PET-OMAD-S+D3(BJ) (machine-learned potential) gives alpha-CsPbI3 [Pm-3m] (at 1 GPa) a volume of 44.1 Å³/atom. Experiment gives CsPbI3 (Pnma) at ambient pressure a volume of 44.39 Å³/atom (293 K, diffraction). PBE gives tetragonal perovskite BaO₃Ti a volume of 13.4 Å³/atom. In the lab, BaO3Ti (P4mm) shows a volume of 12.86 Å³/atom (diffraction). PBEsol predicts that ordered In₀.₆Sc₀.₄N [R-3m, rhombohedral] has a volume of 12.2 Å³/atom. PBE+D3(BJ) predicts that BiSbS3 [R3m] has a volume of 24.5 Å³/atom. PBE gives ordered Al₀.₅Ga₀.₅ [P4/mmm, tetragonal] a volume of 17.6 Å³/atom. PBE predicts that AuCdCuLa [F-43m, cubic] has a volume of 22.1 Å³/atom. PBE predicts that SiO2 [P6222] has a volume of 14.0 Å³/atom. In the lab, SiO2 (P6222) shows a volume of 13.23 Å³/atom (diffraction). MACE-MPA-0 (machine-learned potential) gives O₉Pb₃TiZr₂ [Amm2, orthorhombic] (under biaxial strain of -1.5% in the (100) plane) a volume of 14.3 Å³/atom. WC gives orthorhombic CaCl2 [Pnnm] a volume of 27.5 Å³/atom. Experiment gives it a volume of 28.09 Å³/atom (diffraction). PET-OMAD-S (machine-learned potential) predicts that Ga7P2As5 [R3m] has a volume of 21.9 Å³/atom. PET-OMAD-S+D3(BJ) (machine-learned potential) predicts that GaInO₄Zn [R3m, rhombohedral] (under biaxial strain of -1.5% in the (0001) plane) has a volume of 11.3 Å³/atom. r2SCAN predicts that Cd2Os2O7 [Fd-3m] (-1% uniaxial strain along [111]) has a volume of 12.0 Å³/atom. SevenNet-l3i5 (machine-learned potential) predicts that Mo2HfCN2 [I4/mmm] has a volume of 11.1 Å³/atom. MACE-MPA-0 (machine-learned potential) gives BaAl2HfO6 [P4/mmm] a volume of 10.8 Å³/atom. r2SCAN+D3(BJ) predicts that AuInSb₂ [P3m1, trigonal] has a volume of 31.1 Å³/atom. LDA gives HfP₂Sr [R-3m, rhombohedral] (pressure: 1.5 GPa) a volume of 21.0 Å³/atom.